Computed values

* tetragonal Co4 Fe5 Ni1 (P4/mmm, tetragonal): EAM (force field) min. optical phonon freq. at Γ (imag. as negative) 88.08 cm^-1
* monoclinic Ni1 Pd1 Si2 (P21/m, monoclinic), +3% biaxial strain in the (001) plane: PET-OMat-S (machine-learned potential) energy relative to the unstrained structure 13.82 meV/atom, half-trace of the in-plane stress tensor (compression negative) 5.280 GPa
* rhombohedral Al1 Fe3 O6 (R3, rhombohedral): PET-OMat-S (machine-learned potential) (remark: without LO-TO splitting) ω_max(Γ) 649 cm^-1
* tetragonal Pb1 Sb1 (P4/mmm, tetragonal): PBEsol (remark: without LO-TO splitting) ω_max(Γ) 92 cm^-1
* YScGaN3 (I4mm): PBE formation enthalpy -1.09 eV atom⁻¹
* cubic Fe1 Si1 V1 (F-43m, cubic): PBEsol min. optical phonon freq. at Γ (imag. as negative) 244.8 cm^-1
* monoclinic Ni1 Pt1 Si2 (Pm, monoclinic): r²SCAN formation enthalpy -0.58 eV atom⁻¹
* MgCdS2 (R3m), -2% biaxial strain in the (0001) plane: PBEsol out-of-plane strain normal to (0001) 1.802 %
* orthorhombic ordered Ga0.4Al0.6Sb (Imm2, orthorhombic), -1.5% biaxial strain in the (100) plane: LDA electron effective mass m* 0.15 m0
* tetragonal Bi2 O2 Te1 (I4/mmm, tetragonal), on the lattice of Bi2O2Se: PBEsol single-crystal elastic constant C44 58.34 GPa, Poisson's ratio (Voigt–Reuss–Hill average) 0.306, longitudinal sound speed in the polycrystalline material 4.240 km/s, polycrystalline transverse sound velocity 2.241 km/s, θD^el 283.3 K
* orthorhombic RuB2, -0.8% uniaxial strain along [100]: PET-MAD-S 1.6 (machine-learned potential) (remark: without LO-TO splitting) ω_max(Γ) 810 cm^-1
* trigonal Ge1 O8 Ti3 (P3m1, trigonal): GFN1-xTB (tight binding) V/N 21.0 Å3/atom
* Pb2CuTeO6 (I4/m), +2% biaxial strain in the (001) plane: PBE+U calculated bandgap 0.99 eV
* half-Heusler ScNiSb (F-43m, cubic): PBEsol a 6.036 Å, theoretical density 6.809 g/cm^3, average distance from each atom to its closest neighbor 2.614 Å; vs expt.: a = 6.07 Å (X-ray diffraction)
* In2Ga3AlAs6 (P3m1): r²SCAN formation enthalpy -0.43 eV atom⁻¹
* tetragonal ordered Ba3Si0.5Ge0.5O5 (I-42m, tetragonal), +1% biaxial strain in the (110) plane: rigid-ion Morse (force field) energy relative to the unstrained structure 1.292 meV/atom, half-trace of the in-plane stress tensor (compression negative) 1.175 GPa
* WZ InP, -3% biaxial strain in the (11-20) plane, other dimensions held: PBE+D3 calculated bandgap 1.02 eV; vs expt.: InP (P63mc): band gap = 1.42 eV (nanostructure, 300 K, photoluminescence)
* orthorhombic Al3 B5 N8 (Pmm2, orthorhombic), at 3 GPa: rev-vdW-DF2 (remark: doubtful) electron effective mass m* 0.83 m0
* monoclinic Al6 N8 Si1 Zn1 (Pm, monoclinic), +0.75% biaxial strain in the (010) plane: PBEsol+D3(BJ) calculated bandgap 3.30 eV
* 51R-SiC (R3m, rhombohedral), +1% biaxial strain in the (0001) plane: Tersoff (force field) energy relative to the unstrained structure 3.752 meV/atom, half-trace of the in-plane stress tensor (compression negative) 5.846 GPa
* rhombohedral Cs2 O1 (R-3m, rhombohedral): PBE+D3 (remark: doubtful: it relaxed to a cell whose proportions differ from the given one's by over 8%) directionally averaged hole effective mass (harmonic mean) 2.117 m0
* ScPb2TaO6 (Pmm2), -3% uniaxial strain along [100]: PBE electron effective mass m* 0.37 m0
* TaV6Sn6 (P6/mmm): PBE a 5.413 Å, c lattice constant 9.269 Å
* tetragonal Cd2 Se3 Zn1 (I-4m2, tetragonal): PET-MAD-S 1.6 (machine-learned potential) bulk modulus B0 52 GPa
* Al1 N1, on the lattice of NbN: PBEsol (remark: without LO-TO splitting) ω_max(Γ) 659 cm^-1; vs expt.: Al1 N1 (F-43m): highest zone-centre phonon = 646 cm⁻¹ (film, infrared spectroscopic ellipsometry)
* monoclinic ordered In2S1.5Te1.5 (Cm, monoclinic), -2% biaxial strain in the (100) plane: MACE-MPA-0+D3(BJ) (machine-learned potential) energy relative to the unstrained structure 5.781 meV/atom, half-trace of the in-plane stress tensor (compression negative) -1.798 GPa
* Ru2GeSi (P21/m): PBEsol V/N 13.9 Å3/atom
* trigonal ordered Ge0.25Si0.75 (P3m1, trigonal): LDA a 3.843 Å, c lattice constant 6.351 Å, theoretical density 3.208 g/cm^3, average distance from each atom to its closest neighbor 2.354 Å
* cubic Ce1 O1 S1 (F-43m, cubic): SevenNet-0 (machine-learned potential) (remark: doubtful: the cell is unstable against strain in DFT) single-crystal elastic constant C11 182.5 GPa, single-crystal elastic constant C12 78.35 GPa, single-crystal elastic constant C44 -435.9 GPa
* tetragonal Au1 Pt1 (P4/mmm, tetragonal), +0.5% biaxial strain in the (110) plane: PBEsol V/N 16.0 Å3/atom
* AuAgHg2 (Fm-3m): r²SCAN (remark: doubtful: it includes the strain energy of another functional's geometry) formation enthalpy 0.05 eV atom⁻¹
* tetragonal Al1 Ru2 Ta1 (P4/mmm, tetragonal), +1.8% shear strain between [100] and [001]: PBEsol calculated bandgap 0.00 eV